Calculated properties

Formula & Symmetry & Case & Method & Volume per atom [Å³ per atom] & experimental value \\
\hline
wurtzite beryllium oxide & - & - & PET-OMAD-S+D3(BJ) (machine-learned potential) & 7 & volume 6.90 Å³/atom (diffraction) \\
KInS & No. 11 & +1% biaxial strain in the (001) plane & DFT-PBEsol & 29 & - \\